DFT results

Zr2S [P63/mmc], -1.5% uniaxial strain along [0001]
functional: OFR2
volume per atom: 20 Å³ per atom

YInS3 [Cmc21, orthorhombic], on the lattice of ScInS3
functional: SCAN+rVV10
theoretical direct band gap: 2.258 eV

Mo3Co [Pm-3n, cubic]
functional: r2SCAN meta-GGA
remark: doubtful; without LO-TO splitting
highest-frequency Γ mode without LO–TO splitting: 286 1/cm

KRbLaSbSe4 [P2/m, monoclinic]
functional: r2SCAN meta-GGA
remark: without LO-TO splitting
highest-frequency Γ mode without LO–TO splitting: 176 1/cm

TiPtHg [P4/nmm], on the lattice of TiPtAu
functional: r2SCAN meta-GGA
theoretical band gap E_g: 0.0 eV

MnTiF6 [R-3, rhombohedral]
functional: DFT (PBEsol)
maximum spin magnetic moment on a single atom: 4.288 μB

NbVN2 [Imm2, orthorhombic], +2.4% uniaxial strain along [001]
functional: r2SCAN meta-GGA
volume per atom: 10 Å³ per atom

Sr2InSbO6 [C2/m]
functional: MS2
theoretical direct band gap: 2.374 eV
measured: Sr2InSbO6 (P21/c): optical gap = 4.0 eV (roughly, leaving aside a weak absorption at lower energies, at room temperature, by diffuse reflectance, on a powder)

Sn3Si7 [I-4m2, tetragonal], at 1.5 GPa
functional: PET-OMAD-S (machine-learned potential)
lowest q = 0 optical phonon frequency ν_opt (minus sign if imaginary): -27.59 1/cm

Cd4HgS4Te [Imm2], +1% biaxial strain in the (001) plane
functional: Stillinger-Weber (force field)
remark: without LO-TO splitting
highest-frequency Γ mode without LO–TO splitting: 374 1/cm

Rb2SnH6 [P-3m1]
functional: HSE06 hybrid DFT
elastic Debye temperature θ_D: 224.7 K

B2 BaTe, -1.5% biaxial strain in the (001) plane, other dimensions held
functional: r2SCAN meta-GGA
average distance from each atom to its closest neighbor: 3.637 Å
shortest Te–neighbor distance in the first coordination shell: 3.637 Å
largest Te–ligand distance in the first coordination shell: 3.637 Å